Computed values

Au2Nb (I4/mmm) by WC => C13 174.9 GPa, C33 249.9 GPa, C44 99.39 GPa, polycrystalline Poisson's ratio ν (Hill average) 0.361, isotropic aggregate V_P 4.197 km/s, transverse acoustic velocity v_T in polycrystalline form 1.957 km/s
Mg2RaTeS2 (Immm) by DFT-LDA => calculated E_g 1.33 eV
SnCdO3 (P21/m), uniaxial strain ∥ [010]: -0.75% by MACE-MPA-0 (machine-learned potential) => average volume per atom 15.6 A^3/atom
scheelite-type VYO4 by hybrid DFT (HSE06) => a 5.015 Å, c 11.21 Å, mass density 4.803 g/cm3, average nearest-neighbour interatomic distance 1.816 Å; vs measured: a = 5.04, c = 11.24 Å (powder, X-ray diffraction); VYO4 (I41/amd): density 4.22 g/cm³ (298 K)